CdGeN2 (cadmium germanium nitride) (space group R3m), (11-20) surface, 6.7 Å film by DFT (LDA) => electron affinity 5.27 eV
NiP2O6 (nickel metaphosphate) (space group P-31m), (11-20) surface, 9.0 Å film by DFT (PBEsol) (remark: not the ground state) => electron affinity 6.04 eV
Ir2SbAsS2 (space group P21), (001) surface, 11.8 Å film by PBE0@PBE => electron affinity 4.15 eV
Ge2 Sc2 Se1 Te4(010) surface (space group Cm), 8.6 Å film by hybrid DFT (HSE06) => electron affinity 3.64 eV
As2Se3 (arsenic selenide) (space group C2/m), isolated sheet, 2 layers by r²SCAN+D3(BJ) => electron affinity 4.39 eV
zinc-blende cadmium telluride(110) surface, 13.9 Å film by DFT (PBE) => electron affinity 3.86 eV [measured: CdTe (F-43m): electron affinity = 4.28 eV (p-type)]
γ-indium monoselenide (space group R3m), isolated sheet, 2 layers by PBE+D3(BJ) => electron affinity 4.61 eV [measured: InSe (layered, R3m): electron affinity = 4.45 eV (few layers)]
Se2 Sn1 Sr1(11-20) surface (space group R-3m), 4.4 Å film by HSE06@PBE => electron affinity 2.20 eV
O4 Si1 Sn1(010) surface (space group Cmmm), 15.9 Å film by DFT (r2SCAN) => electron affinity 5.20 eV
HfSiO4 (hafnium orthosilicate) (space group P21/c), (001) surface, 5.0 Å film by HSE06@PBE => electron affinity 2.35 eV
tetragonal scheelite BVO(001) surface, 8.7 Å film by SCAN => electron affinity 5.32 eV
HfO2 (hafnia) (space group P42/nmc), (100) surface, 8.9 Å film by DFT (PBEsol) => electron affinity 1.84 eV [measured: HfO2 (phase not stated): electron affinity = 2.5 eV]
RbKGeF6 (space group P3m1), (11-20) surface, 11.7 Å film by DFT (PBE) => electron affinity 2.54 eV
cuprite copper(I) oxide(111) surface, 10.0 Å film by PBEsol+D3(BJ) => electron affinity 4.41 eV [measured: Cu2O (cuprite, Pn-3m): electron affinity = 3.1 eV (300 K, approximate)]
Li3PS4 (lithium orthothiophosphate) (space group I-42m), (100) surface, 13.9 Å film by DFT (PBEsol) => electron affinity 3.63 eV
S1 Se1 Te2 Zn4(11-20) surface (space group P3m1), 10.2 Å film by DFT (PBEsol) => electron affinity 3.61 eV